First-principles data

Q: What does GGA-PBEsol give for a two-dimensional structure of Hf$_2$Zr$_2$Te$_4$SSe$_3$?
A: The average nearest-neighbour interatomic distance is 2.692 Å, the vertical height h between the lowest and highest atoms is 3.800 Å, the length of lattice vector a is 3.750 Å, the cell length b is 13.12 Å, the avg. distance from S to its 3 NNs is 2.533 Å and the avg. distance from Te to its 3 NNs is 2.873 Å.

Task: estimate the rVV10 result for CdI2-type FeI$_2$.
Answer: density of states within about 0.2 eV of the Fermi energy 1.141 states/eV per atom, ⟨v$_F$⟩ 0.984 10⁵ m/s, spin polarization near the Fermi level -97.54 % and largest local magnetic moment (spin contribution) 3.381 Bohr magnetons
Experimentally, FeI2 (P-3m1) has an ordered moment of 3.7 μB (for Fe).